Compound	Symmetry	System	Functional	Remark	Result	measured
rhombohedral ordered Ba1.5Sr1.5SnO	R-3m	(1+1) SL	MACE-MPA-0 (machine-learned potential)	-	V/N 30 Å3/atom	-
hexagonal americium triiodide (AmI3)	P6_3/m	-	HSE06 hybrid DFT	-	largest local spin magnetic moment μ_spin 6.014 μ_B	-
MnCoGe	P63/mmc	-	r2SCAN meta-GGA	-	mean density of states in a window of roughly ±0.4 eV centred on EF 0.455 states/eV per atom; spin polarisation near the Fermi level -9.09 %; largest local spin magnetic moment μ_spin 3.596 μ_B	ordered moment = 2.4 μB (hexagonal Ni2In-type, for Mn, NMR)
tetragonal Pt2NiGa	I4/mmm	-	SevenNet-l3i5 (machine-learned potential)	-	elastic constant C44 72.38 GPa; isotropic Poisson ratio (VRH) 0.381; isotropic aggregate VP 4.191 km/s; polycrystalline shear wave velocity 1.838 km/s; θD from the mean sound velocity 254.6 K	-
tetragonal MnCu2Ag2ZnAl2	P4mm	(1+1) SL	MS0	-	mean density of states in a window of roughly ±0.4 eV centred on EF 0.308 states/eV per atom; spin polarisation near the Fermi level -20.51 %; largest local spin magnetic moment μ_spin 3.863 μ_B	-
rhombohedral Hf2Fe3As2	R3m	-	MACE-MPA-0+D3(BJ) (machine-learned potential)	-	isotropic shear modulus μ (Hill approximation) 67.07 GPa; polycrystalline Young's modulus (Hill) 180.9 GPa; elastic constant C11 302.9 GPa; elastic constant C12 163.4 GPa; elastic constant C13 157.9 GPa; elastic constant C33 244.1 GPa	-
ScSF	P4/nmm	-	r2SCAN meta-GGA	-	harmonic average of the effective mass of holes over crystal directions 0.528 m0	-
tetragonal CuRuAl2	P4/mmm	(1+1) SL	HSE06 hybrid DFT	-	theoretical VBM–CBM gap 0.0 eV	-
Ge2AsP	Amm2	3 + 3 superlattice	SOGGA	doubtful: the k-mesh, or the interpolation on it, may be too coarse	mean density of states in a window of roughly ±0.4 eV centred on EF 0.241 states/eV per atom	-
fluorite-type tin dioxide	-	-	DFT (PBEsol)	-	isotropic shear modulus μ (Hill approximation) 62.40 GPa; polycrystalline Young's modulus (Hill) 170.2 GPa; elastic constant C11 509.0 GPa; elastic constant C12 58.12 GPa; elastic constant C44 15.79 GPa; isotropic Poisson ratio (VRH) 0.364	SnO2 (P42/mnm): Young's modulus = 230 GPa (typical, dense ceramic), Poisson's ratio = 0.29 (single crystal, Voigt-Reuss-Hill average of ultrasonic elastic constants); SnO2 (cassiterite (rutile structure), P42/mnm): shear modulus = 101.8 GPa (298 K, isotropic average)
monoclinic SnPbO2	Pm	(1+1) SL	TASK	-	harmonic average of the effective mass of holes over crystal directions 1.107 m0	-
tetragonal MgPbP2	I-42d	-	DFT (PBEsol)	-	harmonic average of the effective mass of holes over crystal directions 0.157 m0	-
tetragonal CrFeNi8	P4/m	(1+1) SL	MS0	-	magnetic moment 1.1 μB per atom	-
orthorhombic Mn3Co	Pmmn	-	r2SCAN meta-GGA	-	mean density of states in a window of roughly ±0.4 eV centred on EF 1.109 states/eV per atom	-
cubic WFeCo4	F-43m	-	PET-OMat-S (machine-learned potential)	-	isotropic shear modulus μ (Hill approximation) 89.57 GPa; polycrystalline Young's modulus (Hill) 232.4 GPa; elastic constant C11 298.3 GPa; elastic constant C12 137.3 GPa; elastic constant C44 96.19 GPa; Γ-point frequency of the computational cell's topmost phonon branch 410.9 cm⁻¹	-
CuAgAs2S2	P21/c	2 + 2 superlattice	PET-OMAD-S (machine-learned potential)	-	V/N 21 Å3/atom	-